crystal; space group; system; theory; remark; calculated smallest direct gap [eV]; measured
GaAl3O6; Pm, #6; +1.6% isotropic strain within the (001) plane; GLLB-SC; -; 5.744; GaAl3O6 (alloy, R-3c): band gap 7.88 eV (film, XPS energy-loss onset)
wurtzite aluminum phosphide; P63mc, #186; -; GW (G0W0 from PBE); -; 3.369; AlP (cubic, F-43m): smallest direct gap 3.6 eV (4.2 K, at Γ point)
Ba3ZrTi2O9; Pmm2, #25; under uniaxial strain of +2% in the [001] direction; PBEsol; -; 2.610; -
SiGe; Cm; +3% uniaxial strain along [100]; LDA; doubtful: the gap is so narrow that the bands may be crossed or inverted; 0.170; -
K4BiPCl12; R-3m, #166; -; PBEsol; -; 1.017; -
gold(I) iodide; P42/ncm, #138; +3% isotropic strain within the (001) plane; LDA; -; 1.536; -
YLuAl2O6; P-3m1, #164; +2% isotropic strain within the (10-10) plane; r²SCAN; -; 4.511; -
K2NiF4-type Sr2HfO4; -; -; LDA; -; 3.642; -